[DFT (PBE)] WMoTe4, sheet, +1.2% biaxial strain in its plane: hole mass (harmonic mean over directions) = 0.496 m_e, energy relative to the unstrained cell = 3.531 meV/atom, mean in-plane stress, positive in tension = 1.223 N/m
[HSE06@PBE] Sr2H2ClBr (P4mm), under 16 GPa pressure: calculated smallest direct gap = 3.943 eV
[DFT (PBEsol)] 33R-SiC: energy of formation = -0.3 eV/atom; vs experimental value: SiC (cubic, F-43m): formation enthalpy -65 kJ/mol, or -0.337 eV/atom
[DFT (PBEsol)] white tin (Sn), +3% isotropic strain within the (001) plane: volume = 28 Å³/atom; vs experimental value: unstrained Sn (I41/amd): volume 27.06 Å³/atom (298 K, diffraction)
[DFT (PBEsol)] InAlGaP3 (Cm): mean electron mass = 0.15 m_e
[DFT-LDA] MoWSe2Te2 (P3m1), +0.75% isotropic strain within the (0001) plane: calculated smallest direct gap = 1.092 eV
[DFT (PBEsol)] ZnCdS2 (P3m1): hole mass (harmonic mean over directions) = 0.366 m_e
[r2SCAN meta-GGA] ReWO6, sheet (remark: doubtful): work function = 6.9 eV
[DFT (PBEsol)] VReS2Se2 (P3m1): density of states within about 0.2 eV of the Fermi level = 0.898 states/eV per atom, largest spin moment on one atom = 0.000 μB
[DFT (PBEsol)] open-framework Si (Si24) (Cmcm): calculated smallest direct gap = 0.508 eV; vs experimental value: smallest direct gap 1.39 eV (powder, optical absorption edge)
[DFT (PBE)] Sn6Mn6Hf (P6/mmm): largest spin moment on one atom = 2.330 μB; vs experimental value: ordered moment 2.18 μB (for Mn, at 2 K, by neutron diffraction)
[DFT (PBE)] HfSiO4 (P2) (remark: doubtful: it includes the strain energy of another functional's geometry): energy of formation = -2.9 eV/atom; vs experimental value: HfSiO4 (hafnon (zircon structure), I41/amd): formation enthalpy -2050.6 kJ/mol, or -3.5422 eV/atom (298 K, drop solution calorimetry)